compound  symmetry  system  method  remark  result  lab value
FeAl3  P42/mnm  -  Boltzmann equation in the hybrid HSE06  -  share of the lattice thermal conductivity that is tunnelling between modes at 300 K by the Boltzmann equation in HSE06 3.74 %; ratio of the best direction's lattice thermal conductivity to the worst's at 300 K by the Boltzmann equation in HSE06 1.24; lattice thermal conductivity in its worst direction at 300 K by the Boltzmann equation in HSE06 8.92 W/(m K); mean width of the phonons, as a share of their frequency, at 300 K by the Boltzmann equation in HSE06 0.97 %; mean lattice thermal conductivity in HSE06 at 300 K 10.34 W/(m K)  FeAl3 (C2/m): thermal conductivity = 7.95 W/(m K) (thin reaction layer between steel and cast Al)
BaIn2Sb4  Pnma, orthorhombic  temperature: 600, bands: hse06  Boltzmann transport with scattering in proportion to the density of states (r2SCAN's bands fitted to HSE06's, with spin-orbit coupling)  -  Seebeck coefficient without doping at 600 K, with scattering in proportion to the density of states 42 μV/K  -
MnPd5  P-62m  -  r²SCAN  -  volume 15.0 Å³ per atom  -
NiO8V3  P1, triclinic  -  r2SCAN+U  -  density 4.12 g/cm³; energy above competing phases 51 meV/atom  -
half-Heusler RhSnTa  -  -  r²SCAN  -  volume 19.4 Å³ per atom  -
Rb4S4Sn  P-43n, cubic  -  HSE  -  theoretical least direct gap 3.59 eV; theoretical band gap with spin-orbit coupling 3.58 eV; density 3.12 g/cm³; energy above competing phases -43 meV/atom  -
scheelite O4ScV  -  -  r²SCAN  -  highest vibration at Γ, without the longitudinal shift 839 cm⁻¹; strongest Raman line between 700 and 1400 cm⁻¹ 839 cm⁻¹; scattering efficiency of the strongest Raman line between 700 and 1400 cm⁻¹ 918.3 10⁻⁹ per cm and steradian; share of the strongest Raman line between 700 and 1400 cm⁻¹ in the spectrum's area 31 %; scattering efficiency of all the Raman lines between 700 and 1400 cm⁻¹, longitudinal ones aside 1131.0 10⁻⁹ per cm and steradian  highest zone-centre phonon = 826.1 cm⁻¹ (powder, Raman)
ordered Mg0.25Zn0.75S  P-43m, cubic  -  AMSET without the carriers' screening of phonons (r2SCAN's bands fitted to HSE06's, with spin-orbit coupling)  -  mobility of electrons at 600 K by AMSET 66 cm²/(V s); peak power factor with electrons at 600 K by AMSET 3.3 μW/(cm K²); Seebeck coefficient with 10¹⁹ electrons per cm³ at 600 K by AMSET -196 μV/K; peak figure of merit with electrons at 600 K for an assumed lattice 0.17; mobility of electrons at 600 K by AMSET along the second-best axis 66 cm²/(V s); rate at which polar phonons scatter electrons in the pure crystal at 600 K 107.6 per ps  -
Gd3O6Y  Ia-3, cubic  -  r²SCAN  -  energy of formation -3.76 eV per atom  -
CaHf(BO3)2  R-3  -  PBE0  -  net moment 0.00 μB per atom  -
Bi2O6Sr  P-31m, trigonal  -  PBEsol, with HSE06's band energies  -  acoustic phonons' share of the electrons' resistance, to the nearest 5% 0.00 %; momentum relaxation time of electrons 19 fs; electron mobility from full matrix elements, along the best axis 89 cm²/(V s); size of the Seebeck coefficient with 10¹⁸ electrons per cm³, by that model 340 μV/K; electrons' density-of-states mass on HSE06's bands 0.42 mₑ; electron mobility in the basal plane, where the crystal is tetragonal, trigonal or hexagonal 89 cm²/(V s)  -
NaInS2  R-3m  -  r2SCAN+rVV10  -  lattice thermal conductivity along a at 300 K by the Boltzmann equation in r2SCAN 3.80 W/(m K); lattice thermal conductivity along b at 300 K by the Boltzmann equation in r2SCAN 3.80 W/(m K); lattice thermal conductivity along c at 300 K by the Boltzmann equation in r2SCAN 2.15 W/(m K); free path beyond which half of the heat is carried at 300 K by the Boltzmann equation in r2SCAN 12.3 nm; mean lattice thermal conductivity with one isotope of each element at 300 K by the Boltzmann equation in r2SCAN 3.25 W/(m K); share of the heat-carrying phonons' scattering that is by four-phonon collisions at 300 K by the Boltzmann equation in r2SCAN 9.0 %  -
ordered MgTe0.75Se0.25  P-4m2, tetragonal  gap: G0W0  MPB, on r2SCAN+rVV10 with the gap of G0W0@r2SCAN  -  shortest wavelength at which a waveguide's dispersion is anomalous 724 nm  -
AsGePr2  Cmcm, orthorhombic  -  r²SCAN  4f levels left out  theoretical band gap 0.00 eV  -
CuGaAl4Se8  P-4  -  r²SCAN  -  net moment 0.00 μB per atom  -
CuFNbO3  P-1, triclinic  -  r2SCAN+U  -  theoretical least direct gap 2.26 eV  -